HSE06 predicts that CdSb2 (I4_122) ((110)-plane biaxial strain: +1.5%) has a calculated lowest direct bandgap of 0.701 eV. evGW@r2SCAN predicts that LiRb2Cs3Sb2 (R-3m) has a calculated lowest direct bandgap of 2.386 eV. GLLB-SC gives PbHf3O8 (Immm) ((001)-plane biaxial strain: -2%) a calculated lowest direct bandgap of 3.834 eV. DD-r2SCANH gives CdPb3S2Se2 (R3m) (+3.6% [11-20]/[1-100] shear strain) a calculated lowest direct bandgap of 1.206 eV. HSEsol predicts that α-NaFeO2-type HfSrN2 (biaxially strained by +2% in the (0001) plane, cell otherwise fixed) has a calculated lowest direct bandgap of 1.790 eV. HSE06 predicts that Al2InN3 (Imm2) has a calculated lowest direct bandgap of 3.000 eV. TM gives Al2NP (Cm) a calculated lowest direct bandgap of 0.218 eV. WC gives CdSe (P4_2/mnm) (+1.2% [110]/[001] shear strain) a calculated lowest direct bandgap of 0.760 eV. When unstrained CdSe (α, P63mc) is measured, the band gap is 1.74 eV (298 K). HSE06 gives calcite CaCO3 (at a pressure of 5 GPa) a calculated lowest direct bandgap of 7.327 eV. TM gives Cu6SnWSe4S4 (Imm2) (+0.8% biaxial strain in the (010) plane) a calculated lowest direct bandgap of 0.453 eV. vdW-DF-cx predicts that Ge3SnO8 (Pmmm) has a calculated lowest direct bandgap of 1.316 eV. SCAN0 gives ZnIn2S2Se2 (P1) (at 6 GPa) a calculated lowest direct bandgap of 3.178 eV. r2SCAN+SOC gives TlCs4Cl5 (I4) (under uniaxial strain of +2.4% in the [100] direction, other dimensions fixed) a calculated lowest direct bandgap of 4.268 eV. LDA predicts that GeTiO4 (Cc) (biaxially strained by +2% in the (100) plane, cell otherwise fixed) has a calculated lowest direct bandgap of 4.259 eV. HSE06+D3(BJ) predicts that InSbSSe2 (P3m1) has a calculated lowest direct bandgap of 0.721 eV, a harmonic average of the effective mass of holes over crystal directions of 0.437 m_0, an arithmetic mean of the Voigt and Reuss shear moduli of 19.85 GPa, an E_Hill of 51.89 GPa, a C11 of 94.79 GPa and a C12 of 41.90 GPa. evGW0@r2SCAN gives AlAgP2Se5S (P1) a calculated lowest direct bandgap of 2.764 eV. HSE06 predicts that Cs2SeN2 (R-3m) has a calculated lowest direct bandgap of 2.336 eV. HSE06 gives Ag2CdSiSSe3 (Cm) a calculated lowest direct bandgap of 1.598 eV. WC predicts that PdCaSb2O6 (R3) has a calculated lowest direct bandgap of 0.754 eV. r2SCAN predicts that Ag2Ga2TeSe3 (C2) has a calculated lowest direct bandgap of 0.804 eV. HSE06 predicts that GaIn2Al2N5 (R-3m) has a calculated lowest direct bandgap of 2.970 eV. LAK predicts that Al3Ga2N5 (R3m) (at a pressure of 6 GPa) has a calculated lowest direct bandgap of 4.011 eV. Experimentally, Al0.6Ga0.4N (alloy, wurtzite, P63mc) has a band gap of 4.72 eV (film, 295 K, optical transmission). SCAN0 gives Au2SiS3 (Cmc2_1) a calculated lowest direct bandgap of 3.375 eV. HSE06 predicts that Sr2Sn (Fm-3m) (on the lattice of Sr2Ge) has a calculated lowest direct bandgap of 0.722 eV. HSE06 gives Ge7Si (Cm) a calculated lowest direct bandgap of 0.874 eV. GW (G₀W₀@HSE06) gives Mg2GeO4 (Fd-3m) ([001] axis strained uniaxially by +3%) a calculated lowest direct bandgap of 6.546 eV. Experiment gives Mg2GeO4 (spinel, Fd-3m) an optical gap of 5.1 eV (film, spectroscopic ellipsometry). HISS gives Sc4SSe3Te2 (R3m) a calculated lowest direct bandgap of 2.318 eV. r2SCAN predicts that SrGe2Te3 (P-3m1) has a calculated lowest direct bandgap of 1.265 eV. vdW-DF3-opt1 predicts that Mg3Pb3Se5Te (P3m1) has a calculated lowest direct bandgap of 1.216 eV. HSE06 gives In2Ga3AlAs6 (Pmm2) a calculated lowest direct bandgap of 1.031 eV. HSE06 gives chalcopyrite AlLiTe2 a calculated lowest direct bandgap of 3.133 eV. SCAN gives PdCsO6Cl (P312) a calculated lowest direct bandgap of 2.121 eV.